Simulation summary

Q: What does r²SCAN give for ordered Ge0.25Si0.75O2 [R3m]?
A: The volume per atom is 17.8 A^3/atom.

Task: estimate the optB86b-vdW result for PtCo2Fe [P2/m].
Answer: density of states N(E) averaged over approximately E_F ± 0.2 eV 0.945 states/eV per atom, average v_F 2.903 10⁵ m/s, spin polarization P close to the Fermi level -61.04 % and maximum site-projected spin moment 2.677 Bohr magnetons

Task: estimate the GFN1-xTB (tight binding) result for VNbTi2N4 [C2/m] (biaxially strained by +0.8% in the (100) plane).
Answer: E(ε) − E(0) 1.507 meV per atom and avg. in-plane stress (+ = tension) 3.340 GPa

Task: estimate the r2SCAN+D3(BJ)-ATM result for Sn2TiS3Se3 [P3m1].
Answer: computed minimum vertical band gap 0.552 eV

Task: estimate the LDA result for calcite-type InBO3.
Answer: K_0 178 GPa
Experimentally, InBO3 (R-3c) has a bulk modulus of 158 GPa (synchrotron powder XRD in a diamond anvil cell at room temperature).

Q: What does PET-OMat-S (machine-learned potential) give for ZrAl4C4 [P-3m1] ([11-20], [0001] shear strain component = +1.5%)?
A: The E(ε) − E(0) is 1.013 meV per atom and the shear component of the stress tensor is 1.806 GPa.

Task: estimate the LDA result for ordered Sn0.25Si0.75 [R3m] ((0001) plane strained biaxially by +1.5%, remaining dimensions unchanged).
Answer: computed electronic band gap 0.00 eV

Q: What does LDA give for orthorhombic K3SbS4 (biaxially strained by +1% in the (001) plane)?
A: The m_h* (harmonic average over directions) is 1.728 m0.

Q: What does PBEsol give for FePtPdNi [Pmmm] (-1% uniaxial strain along [010])?
A: The volume per atom is 13.1 A^3/atom.

Task: estimate the PBE result for 4H-Si [P63/mmc] (biaxially strained by +3% in the (11-20) plane).
Answer: volume per atom 21.4 A^3/atom
Experiment gives unstrained Si (Fd-3m) a volume of 20.02 Å³/atom (298 K, diffraction).

Task: estimate the PBE result for CdPbF4 [P4/mmm].
Answer: static ε_r 16.1

Task: estimate the PET-OMat-S (machine-learned potential) result for BeLiAs [P4/nmm].
Answer: K_0 60 GPa